Simulation summary

Task: estimate the HISS result for a sheet of NiBi2F8 [C2/m] (2 layers) (remark: not the ground state).
Answer: maximum local spin moment 1.816 Bohr magnetons

Q: What does DFT (PBEsol) give for a substitutional Ti impurity at the Mo site in D019 MoCo<sub>3</sub> (1 out of 6)?
A: The unit-cell edge length a is 5.032 Å, the c is 4.029 Å, the mean dopant–neighbour distance over the 12 closest atoms is 2.523 Å and the volume change per atom is -0.315 %.

Q: What does PBEsol+D3(BJ) give for neutral antisite Sb on the Al sublattice in ordered In<sub>0.75</sub>Al<sub>0.25</sub>As<sub>0.5</sub>Sb<sub>0.5</sub> [Amm2] (32-atom cell, chemical potentials of the pure elements) (remark: doubtful: it includes the strain energy of another functional's geometry)?
A: The formation energy E<sub>f</sub> is 1.26 eV.

Task: estimate the r2SCAN meta-GGA result for BaSeP<sub>2</sub>O<sub>8</sub> [C2/m].
Answer: formation enthalpy -2.18 eV/atom

Q: What does BEEF-vdW give for a (010)-oriented surface of CaMg<sub>3</sub>Zn [P2<sub>1</sub>/m] (film thickness 6.4 Å)?
A: The E<sub>vac</sub> − E<sub>F</sub> is 3.44 eV.

Task: estimate the MACE-MPA-0 (machine-learned potential) result for scheelite-type ScVO<sub>4</sub>.
Answer: volume 10.9 Å³/atom
In the lab, ScVO4 (I41/amd) shows a volume of 11.72 Å³/atom (diffraction).

Q: What does HISS give for a freestanding sheet of CrSCl [P3m1] (3L) (remark: doubtful)?
A: The electron affinity χ is 6.51 eV.

Q: What does HSE06@PBE give for the (100) surface of BZrN2Cl [I-4m2] (5.9 Å film)?
A: The calculated electronic band gap is 3.37 eV.

Q: What does PET-OMAD-S (machine-learned potential) give for V<sub>8</sub>Sn [I4/mmm]?
A: The volume is 13.9 Å³/atom.

Q: What does r2SCAN meta-GGA give for a substitutional In impurity at the Sn site (site 1 of 2) in Au<sub>4</sub>Hf<sub>2</sub>ZrSn<sub>4</sub> [Fmm2] (1 out of 12)?
A: The substitution energy is 0.45 eV.

Task: estimate the r2SCAN meta-GGA result for a neutral In vacancy in Ag<sub>8</sub>In<sub>2</sub>Sn [P-1] (33-atom cell, chemical potentials of the pure elements).
Answer: formation energy E<sub>f</sub> 0.74 eV

Task: estimate the DFT (PBEsol) result for a slab model of the (110) surface of Hf<sub>2</sub>NbGa (roughly 7 angstroms thick).
Answer: E<sub>vac</sub> − E<sub>F</sub> 4.47 eV

Task: estimate the HSEsol result for a substitutional Fe impurity at the Ni site in Hf<sub>3</sub>NiSi<sub>3</sub> [C2/m] (1 out of 6).
Answer: density of electronic states g(E) within roughly 0.4 eV on either side of the Fermi level 0.323 states/eV per atom

Q: What does DFT (PBEsol) give for a neutral Nb vacancy in Ta<sub>2</sub>NbN<sub>3</sub> [P6<sub>3</sub>/mmc] (supercell of 48 atoms)?
A: The density of electronic states g(E) within roughly 0.4 eV on either side of the Fermi level is 0.302 states/eV per atom.

Q: What does PET-OMat-S (machine-learned potential) give for Ti2TaNbCo4Al4 [Cm]?
A: The VRH shear modulus G is 69.62 GPa, the VRH Young's modulus is 181.3 GPa, the maximum zone-centre vibrational frequency of the computational cell is 410.1 1/cm, the ΔE<sub>mix</sub> vs. Amm2 TiTaCo<sub>2</sub>Al<sub>2</sub> and Amm2 TiNbCo<sub>2</sub>Al<sub>2</sub> is -0.359 meV atom⁻¹, the Hill-averaged Poisson ratio is 0.302 and the aggregate compressional wave velocity V<sub>P</sub> is 5.921 km s⁻¹.

Q: What does BLYP give for the (110) surface of RhPdZnAl [P4mm] (6.4 Å film) (remark: doubtful: it includes the strain energy of another functional's geometry)?
A: The E<sub>surf</sub> is 1.05 J/m2.

Task: estimate the HSE06 hybrid DFT result for a neutral Zr vacancy (next to 8 In, 1 Mg and 3 Zr) in MgZr5In6 [P-1] (24-atom cell, from the pure elements) (remark: doubtful: it includes the strain energy of another functional's geometry).
Answer: formation energy E<sub>f</sub> 1.25 eV

Q: What does PET-MAD-S 1.6 (machine-learned potential) give for Sn2SeTe [Pmc21]?
A: The formation enthalpy is -0.35 eV/atom.

Q: What does PET-OMat-S (machine-learned potential) give for a neutral Li interstitial in Li4Sr3Si2N6 [C2/m] (45-atom cell, from the pure elements)?
A: The formation energy E<sub>f</sub> is 0.75 eV.

Task: estimate the SOGGA11 result for AgCu2GaS4 [I-42m].
Answer: density of electronic states g(E) within roughly 0.4 eV on either side of the Fermi level 0.625 states/eV per atom

Q: What does SOGGA give for Li<sub>4</sub>Nb<sub>4</sub>SO<sub>7</sub> [Cm] (remark: doubtful: it includes the strain energy of another functional's geometry)?
A: The ΔE<sub>mix</sub> vs. P63/mmc LiNbO<sub>2</sub> and P63/mmc LiNbS<sub>2</sub> is 65.52 meV atom⁻¹.

Q: What does HSE12s give for a (100)-oriented surface of Ni<sub>8</sub>P [I4/mmm] (film thickness 10.9 Å)?
A: The calculated electronic band gap is 0.00 eV.

Q: What does DFT (PBEsol) give for a neutral Ge vacancy (next to 2 Ge and 8 Mo) in VMo<sub>4</sub>Ge<sub>3</sub> [C2/c] (32-atom cell, chemical potentials of the pure elements)?
A: The formation energy E<sub>f</sub> is 1.11 eV.

Q: What does mTASK give for the (110) surface of ZnO2 [Pa-3] (8.6 Å film)?
A: The IP is 5.12 eV.

Task: estimate the r2SCAN meta-GGA result for SrAgIn [P-62m].
Answer: density of electronic states g(E) within roughly 0.2 eV on either side of the Fermi level 0.579 states/eV per atom

Q: What does HSE06 hybrid DFT give for a substitutional Cu impurity at the Fe site in Fe<sub>3</sub>Se<sub>4</sub> [R-3] (1 out of 12)?
A: The net spin magnetisation per cell is 27 Bohr magnetons and the maximum local spin moment is 2.968 Bohr magnetons.

Task: estimate the HISS+SOC result for a slab model of the (110) surface of TiRuRhZn (about 9 Å thick, with iridium in place of the outermost rhodium).
Answer: calculated electronic band gap 0.00 eV

Q: What does CHGNet 0.3.0 (machine-learned potential) give for Zr<sub>8</sub>Zn<sub>7</sub>Cu [Fd-3m] (large pair separation)?
A: The binding energy E<sub>b</sub> of the defect pair (negative for attraction) is 0.022 eV.

Task: estimate the HSE06 hybrid DFT result for Mg substituting for Cd in CdZn3O4 [Pmn21] (1 in 4).
Answer: substitution energy -3.34 eV

Q: What does HSE06@PBE give for β-InSe?
A: The calculated lowest direct band-gap energy E<sub>dir</sub> is 1.069 eV.
Experiment gives it a band gap of 1.34 eV (as the energy of the lowest free exciton, at 17 K, by optical absorption, on a single crystal).

Task: estimate the TM result for a (100)-oriented surface of SrInP [P4/nmm] (film thickness 10.7 Å).
Answer: density of electronic states g(E) within roughly 0.2 eV on either side of the Fermi level 0.383 states/eV per atom

Task: estimate the r²SCAN+SOC result for a substitutional As impurity at the Sn site (site 1 of 4) in ordered Sn<sub>0.4</sub>Si<sub>0.6</sub> [Cm] (1 out of 12).
Answer: density of electronic states g(E) within roughly 0.4 eV on either side of the Fermi level 0.182 states/eV per atom